Within PW91, Cu2NiO4 [Imma] (-1% biaxial strain in the (001) plane) is found to have a density of states within about 0.4 eV of the Fermi level of 0.684 states/eV per atom, an energy relative to the unstrained cell of 0.476 meV/atom and a mean in-plane stress, positive in tension of -1.427 GPa. Within GGA-PBEsol, InSb₅Al₂N₈ [I4̄m2] is found to have a density of states within about 0.4 eV of the Fermi level of 0.432 states/eV per atom. Within r²SCAN, Ti₃W₂Al₁₁ [P4mm] is found to have a density of states within about 0.4 eV of the Fermi level of 0.360 states/eV per atom. Within GGA-PBEsol, cubic SrVO3 [Pm-3m] is found to have a density of states within about 0.4 eV of the Fermi level of 0.317 states/eV per atom, a shear modulus (Hill average) of 119.3 GPa, a Young's modulus (Hill average) of 298.8 GPa, an elastic constant C11 of 356.1 GPa, an elastic constant C12 of 123.0 GPa and an elastic constant C44 of 121.2 GPa. Measurements on SrVO3 (Pm-3m) find a shear modulus of 90 GPa and a Young's modulus of 224 GPa. Within r²SCAN, HfZr₅N₆ [P2/m] is found to have a density of states within about 0.4 eV of the Fermi level of 0.305 states/eV per atom. Ti6AlSiC4 [P-6m2] (-3% uniaxial strain along [11-20]) was studied in DFT-LDA, where its density of states within about 0.4 eV of the Fermi level equals 0.310 states/eV per atom, its energy relative to the unstrained cell equals 12.78 meV/atom and its uniaxial stress, positive in tension equals -11.65 GPa. Within r²SCAN, Nb3MoSe8 [Pmm2] (+3% biaxial strain in the (010) plane, other dimensions held) (remark: doubtful: the k-mesh, or the interpolation on it, may be too coarse) is found to have a density of states within about 0.4 eV of the Fermi level of 0.603 states/eV per atom. Within GGA-PBEsol, Ru₂CoNiSi₈ [Cm] (+2% uniaxial strain along [010], other dimensions held) is found to have a density of states within about 0.4 eV of the Fermi level of 0.322 states/eV per atom, an energy relative to the unstrained cell of 4.256 meV/atom and a uniaxial stress, positive in tension of 4.989 GPa. Within r2SCAN+rVV10, Zr₄Hf₃N₇ [C2/m] (+3% biaxial strain in the (001) plane, other dimensions held) is found to have a density of states within about 0.4 eV of the Fermi level of 0.302 states/eV per atom. CuInSnO₄ [Pmc2₁] (at 7.5 GPa) was studied in r²SCAN, where its density of states within about 0.4 eV of the Fermi level equals 0.170 states/eV per atom. Within PBE+D3(BJ), ordered SnSe₁.₂₅Te₀.₇₅ [P3m1] is found to have a density of states within about 0.4 eV of the Fermi level of 0.459 states/eV per atom. TiTa₂WAl₈ [Imm2] was studied in GGA-PBEsol, where its density of states within about 0.4 eV of the Fermi level equals 0.519 states/eV per atom. Within GGA-PBE, HfNbSi₂O₈ [P2] (-3.6% uniaxial strain along [100]) (remark: doubtful: the average over energy may be far from the value at the Fermi level itself, and can even change the other way) is found to have a density of states within about 0.4 eV of the Fermi level of 0.306 states/eV per atom. NbSiCSn [Cm] (at 0.5 GPa) was studied in r²SCAN, where its density of states within about 0.4 eV of the Fermi level equals 0.421 states/eV per atom. CrMoN₂ [P3m1] (-3% uniaxial strain along [1-100]) was studied in GGA-PBE, where its density of states within about 0.4 eV of the Fermi level equals 0.546 states/eV per atom, its energy relative to the unstrained cell equals 12.27 meV/atom and its uniaxial stress, positive in tension equals -14.50 GPa. Hf5Nb2N7 [C2/m] was studied in r²SCAN, where its density of states within about 0.4 eV of the Fermi level equals 0.256 states/eV per atom. MnFe2Pd4Ni5 [Pmm2] was studied in DFT-LDA, where its density of states within about 0.4 eV of the Fermi level equals 1.870 states/eV per atom, its spin polarisation near the Fermi level equals -9.95 % and its largest spin moment on one atom equals 3.002 μB. Within r2SCAN+D3(BJ), WNb₃Se₇Te [P3m1] (+1.5% biaxial strain in the (0001) plane, other dimensions held) (remark: doubtful) is found to have a density of states within about 0.4 eV of the Fermi level of 0.551 states/eV per atom. Ca₃Cu₂FeO₆ [P4/mmm] (+1.5% biaxial strain in the (001) plane, other dimensions held) was studied in GGA-PBEsol, where its density of states within about 0.4 eV of the Fermi level equals 0.310 states/eV per atom, its spin polarisation near the Fermi level equals -44.60 %, its largest spin moment on one atom equals 2.922 μB, its energy relative to the unstrained cell equals 6.482 meV/atom and its mean in-plane stress, positive in tension equals 6.124 GPa. Fe₄Pt₅Ni₇ [P4̄m2] (+4.5% shear strain between [100] and [001]) was studied in DFT-LDA, where its density of states within about 0.4 eV of the Fermi level equals 0.959 states/eV per atom, its spin polarisation near the Fermi level equals -48.05 % and its largest spin moment on one atom equals 2.923 μB. Within r²SCAN, HfCoNiSi₂ [P4/nmm] is found to have a density of states within about 0.4 eV of the Fermi level of 0.505 states/eV per atom. Within GGA-PBEsol, Hf2VN3 [P2/m] (+2.4% biaxial strain in the (001) plane) is found to have a density of states within about 0.4 eV of the Fermi level of 0.433 states/eV per atom, a spin polarisation near the Fermi level of 22.43 %, a largest spin moment on one atom of 1.366 μB, an energy relative to the unstrained cell of 16.80 meV/atom and a mean in-plane stress, positive in tension of 10.88 GPa. ordered Mg₀.₅Hg₀.₅Te₅ [C2/m] was studied in DFT-LDA, where its density of states within about 0.4 eV of the Fermi level equals 0.368 states/eV per atom. Pb₃SnRu₂O₉ [P4/mmm] (+1.5% biaxial strain in the (110) plane) was studied in GGA-PBE (remark: doubtful: the average over energy may be far from the value at the Fermi level itself, and can even change the other way), where its density of states within about 0.4 eV of the Fermi level equals 0.355 states/eV per atom and its spin polarisation near the Fermi level equals -20.18 %.